According to PBEsol, PbTeO3 (space group P21/m) (+2% uniaxial strain along [010]) has a volume of 17.1 Å^3/atom. Experiment gives unstrained PbTeO3 (C2/c) a volume of 17.46 Å³/atom (295 K, diffraction).